First-principles data

Calculations on A15 W3Si in Pm-3n with DFT (r2SCAN) yield a net magnetization of 0.00 μB/atom.
With r2SCAN+rVV10, we obtain for Mg3As2Te2Se4 in R-3m a D_calc of 5.12 g cm⁻³, an E_compound − E_competing phases of 24 meV per atom and a cohesive energy (E_coh) of 3.28 eV atom⁻¹.
Calculations on AlOs3Sc2 in P6_3/mmc with DFT (r2SCAN) yield a D_calc of 11.55 g cm⁻³, an E_compound − E_competing phases of 37 meV per atom, a cohesive energy (E_coh) of 6.49 eV atom⁻¹ and a DOS at the Fermi level of 0.87 per eV per atom.
Calculations on NbYO4 in P2/c with hybrid DFT (HSE06) yield a calculated smallest valence-to-conduction band separation at the same k-point of 5.32 eV and a calculated band gap including spin-orbit coupling of 4.97 eV. As measured, NbYO4 (C2/c) has a band gap of 4.1 eV (powder, absorption edge and luminescence excitation) and an optical gap of 4.3 eV (luminescence excitation spectrum).
With DFT (r2SCAN), we obtain for MgZn7Se8 in F-43m a D_calc of 4.99 g cm⁻³, an E_compound − E_competing phases of 9 meV per atom and a cohesive energy (E_coh) of 2.93 eV atom⁻¹.
With DFT (r2SCAN), we obtain for TlSbO2 in I-4 a ΔE_f of -1.18 eV atom⁻¹.
With DFT (PBEsol), we obtain for Ag9Ba in C2/m a lowest optical phonon frequency at Γ of 20 cm⁻¹, a highest Γ-point phonon frequency without LO–TO splitting of 199 cm⁻¹ and a frequency of Ba vibrating in phase with its periodic images of 60 cm⁻¹.
With Boltzmann equation in PET-MAD, on a structure that the potential relaxed and DFT didn't, we obtain for LaVO4 in I41/amd (temperature: 300) a directionally averaged lattice contribution to the thermal conductivity at room temperature (MLFF + BTE) of 7.18 W/mK, a MLIP-BTE lattice thermal conductivity κ_L in the best-conducting direction at room temperature of 9.97 W/mK, a smallest principal value of the MLIP-based BTE lattice thermal conductivity tensor at room temperature of 5.79 W/mK, a ratio of largest to smallest principal lattice thermal conductivity at room temperature from the phonon Boltzmann equation with a machine-learnt potential of 1.72, a direction-averaged LTC in the isotopically pure limit at room temperature (MLP-based phonon BTE) of 7.19 W/mK and an average phonon linewidth as a percentage of frequency at room temperature from a BTE calculation with a machine learning potential (MLP) of 2.07 %.
With DFT (r2SCAN), we obtain for IrO3 in R-3c a D_calc of 9.37 g cm⁻³, an E_compound − E_competing phases of 110 meV per atom, a cohesive energy (E_coh) of 4.52 eV atom⁻¹ and a DOS at the Fermi level of 0.44 per eV per atom.
With DFT (r2SCAN), we obtain for ZnIr2Ti(100) in Fm-3m a work function Φ of 4.07 eV.
With r2SCAN+U, we obtain for Ni2V2O7 in C2/m a net magnetization of 0.00 μB/atom.
With perturbation theory (r2SCAN), we obtain for GaInAg2Te2Se2 in P1 a clamped-ion permittivity ε_∞ used for AMSET transport calculations of 9.0.
Calculations on the (10-10) surface of CaFe2As2 in P-3m1 with DFT (r2SCAN) yield a surface energy of 0.81 J m-2.
With DD-r2SCANH with spin-orbit coupling, we obtain for W2TeSeS2 in Pm a calculated bandgap energy of 1.31 eV.
With hybrid DFT (HSE06), we obtain for B6As2P in Fddd a calculated smallest valence-to-conduction band separation at the same k-point of 2.03 eV.
With r2SCAN+DMFT at 600 K with a fixed double counting, we obtain for Pd9Mn2Sc in P4/mmm a relative change in resistivity for a tenfold reduction in the assumed scattering rate of 42 % and a paramagnetic-state electron thermal conductivity at 600 K from dynamical mean-field theory of 20.3 W/mK.